Computed values

Li7Sc7Al6 in No. 123 was studied in GGA-PBEsol, where its V/N equals 19 Å³/atom.
Within r²SCAN+rVV10, CuPt-ordered InAlP2 is found to have a V/N of 23 Å³/atom.
Within HSE, BaCN2 in No. 140 is found to have a V/N of 16 Å³/atom.
Ba3B2N4 in No. 52 was studied in r²SCAN, where its V/N equals 15 Å³/atom. In the lab, Ba3B2N4 (P212121) shows a volume of 19.25 Å³/atom (diffraction).
Within HSE, cubic perovskite LiBaF3 is found to have a V/N of 13 Å³/atom.
KCu3S2 in No. 187 was studied in HSE, where its V/N equals 20 Å³/atom. When KCu3S2 (C2/m) is measured, the volume is 18.23 Å³/atom (diffraction).
ZrTcCoZn in No. 216 was studied in r²SCAN, where its V/N equals 15 Å³/atom.
NaHSO4·H2O in Cc was studied in r²SCAN, where its V/N equals 11 Å³/atom. In experiments on NaHSO4·H2O (Cc), the volume is 10.83 Å³/atom (diffraction).
Within r²SCAN, IrPtSnSb in No. 156 is found to have a V/N of 20 Å³/atom.
Within r²SCAN, Fr2PoO3 in No. 62 is found to have a V/N of 30 Å³/atom.
TiCuH in No. 129 was studied in r²SCAN, where its V/N equals 10 Å³/atom.
Within GGA-PBE, YbBiSb in No. 63 is found to have a V/N of 29 Å³/atom.